Calculated properties

| Compound | Space group | experiment | Method | Result |
|---|---|---|---|---|
| rhombohedral ZrHfAsP | R3m, No. 160 | - | r²SCAN | a 3.701 Å; lattice constant c 19.30 Å |
| CsCl-type AgSc | - | a = 3.412 Å (experimental lattice constant quoted from earlier work) | r²SCAN | a 3.417 Å; mass per unit volume 6.358 g/cm^3; mean distance to the closest neighbouring atom 2.960 Å; closest atom–atom distance 2.960 Å |